| Compound | Space group | Case | measured | Method | Remark | Result |
|---|---|---|---|---|---|---|
| orthorhombic Sc2InYN4 | #65 | - | - | GGA-PBEsol | doubtful: two programs disagree under PBEsol | ε∞ (isotropic average) 10.06; zero-frequency electronic refractive index (directional average) 3.171 |
| tetragonal Zr8AgAuGa2 | #89 | - | - | HSE06 | - | N(E) within ~0.4 eV of EF 0.902 states/eV per atom; highest zone-center phonon frequency of the computed cell 239.6 cm⁻¹; E_mix (ref. Zr4AgGa and Zr4AuGa, both I422) 1.902 meV per atom |
| MgNi3B | Pm-3m | - | - | MACE-MPA-0 (machine-learned potential) | - | volume 11.5 Å3/atom |
| CaMnSi2O6 | R-3 | -3% uniaxial strain along [11-20] | - | GGA-PBEsol | - | largest on-site spin moment 4.274 μ_B; strain energy 3.369 meV per atom; tension-positive uniaxial stress -2.796 GPa |
| tetragonal BaPt2Zn2 | #139 | under an applied pressure of 2 GPa | - | CHGNet 0.3.0 (machine-learned potential) | - | volume 21.0 Å3/atom |
| tetragonal CaNiPdSi2 | #119 | - | - | PET-OMat-S (machine-learned potential) | - | lowest q = 0 optical phonon frequency ν_opt (minus sign if imaginary) 132.6 cm⁻¹ |
| In2AlGaS4 | I-42m | on the lattice of In2AlGaSe4 | - | PET-MAD-S 1.6 (machine-learned potential) | - | lowest q = 0 optical phonon frequency ν_opt (minus sign if imaginary) -47.84 cm⁻¹ |
| tetragonal Zr4CuZn | #123 | constrained to the Ti4CuZn lattice | - | OFR2 | - | N(E) within ~0.2 eV of EF 0.776 states/eV per atom |
| tetragonal Fe4Al3Si | #123 | - | - | GGA-PBEsol | without LO-TO splitting | ω_max(Γ) 377 cm⁻¹ |
| Co3Cu | I4/mmm | - | - | GGA-PBEsol | - | computed energy band gap 0.00 eV |
| tetragonal Pb2GeS2Se | #139 | - | - | GGA-PBEsol | - | volume 24.3 Å3/atom |
| tetragonal silicon diselenide | #122 | - | - | r²SCAN | doubtful | harmonic mean of the directional hole effective masses 0.967 m_e |
| tetragonal Ta7Pt | #139 | -1% [100] uniaxial strain | - | HSE06 | - | lowest q = 0 optical phonon frequency ν_opt (minus sign if imaginary) 97.73 cm⁻¹ |
| cubic TaNi3 | #221 | - | - | HSE06 | - | lowest q = 0 optical phonon frequency ν_opt (minus sign if imaginary) 129.5 cm⁻¹ |
| Zr2CO | Pmma | - | - | HSE06 | doubtful: it includes the strain energy of another functional's geometry | heat of formation -1.80 eV per atom |
| Hg2Zn3S2Te3 | Imm2 | - | - | optB88-vdW | - | computed energy band gap 0.00 eV |
| monoclinic PbSi2Ge | #8 | - | - | HSE06 | - | volume 25.1 Å3/atom |
| CaTaN2 | R-3m | - | - | PBEsol+SOC | - | N(E) within ~0.2 eV of EF 0.337 states/eV per atom; average vF 5.734 10⁵ m/s |
| Mg3BeSe4 | P-43m | - | - | HSE06+BSE | - | n(589 nm) with excitonic effects 2.463 |
| tetragonal Sr2Fe2OS2H2 | #139 | - | - | GGA-PBEsol | - | bulk modulus K 47 GPa |
| tetragonal La5ScIn2N2 | #139 | - | - | HISS | - | transverse wave speed cT in a polycrystalline solid 2.813 km/s; θD from elastic constants 315.2 K |
| TiRuIrAl | F-43m | - | - | optB88-vdW | - | computed energy band gap 0.18 eV |
| hexagonal Co3Si | #194 | - | - | GGA-PBEsol | - | lowest q = 0 optical phonon frequency ν_opt (minus sign if imaginary) 52.63 cm⁻¹ |
| orthorhombic IrCoGeSi | #31 | - | - | HISS+SOC | - | N(E) within ~0.2 eV of EF 0.046 states/eV per atom |
| alpha-tin | - | - | volume = 34.19 Å³/atom (diffraction) | GGA-PBEsol | - | volume 35.0 Å3/atom |
| trigonal Pt9Cd2In | #164 | - | - | GGA-PBEsol | - | N(E) within ~0.4 eV of EF 0.807 states/eV per atom; modulus of rigidity (Hill average) 66.38 GPa; VRH-averaged elastic modulus E 181.4 GPa; highest zone-center phonon frequency of the computed cell 191.1 cm⁻¹; E_mix (ref. Pt3In and Pt3Cd, both Pm-3m) 3.181 meV per atom; Poisson's ratio (Voigt–Reuss–Hill average) 0.366 |
| triclinic Cd3Hg3S2Se4 | #1 | - | - | r²SCAN+rVV10 | doubtful: it includes the strain energy of another functional's geometry | E_mix (ref. Cd3SSe2 and Hg3SSe2, both Cc) 0.946 meV per atom |
| tetragonal B2AsSb | #115 | shear strain of +1.5% between the [100] and [001] directions | - | WC | - | strain energy 1.317 meV per atom; shear component of the stress tensor 1.745 GPa |
| tetragonal Mg3PtCu2 | #123 | - | - | MACE-MPA-0 (machine-learned potential) | doubtful: the cell is unstable against strain in DFT | elastic tensor component C44 58.77 GPa; Poisson's ratio (Voigt–Reuss–Hill average) 0.338 |
| Ta6Cr2MoCo3 | Immm | - | - | HSE06 | - | heat of formation -0.07 eV per atom |
| triclinic Lu3CuO6 | #2 | +1% [100] uniaxial strain | - | HSE06 | - | a 3.507 Å; b-axis length 5.311 Å; unit cell dimension c 6.777 Å; theoretical density 9.217 g/cm3; avg. NN distance rNN 2.006 Å; shortest bond length from O to its first coordination sphere 1.823 Å |
| ZB indium phosphide | - | - | highest zone-centre phonon = 306.9 cm⁻¹ (zinc blende (B3), confocal micro-Raman) | r²SCAN | without LO-TO splitting | ω_max(Γ) 295 cm⁻¹ |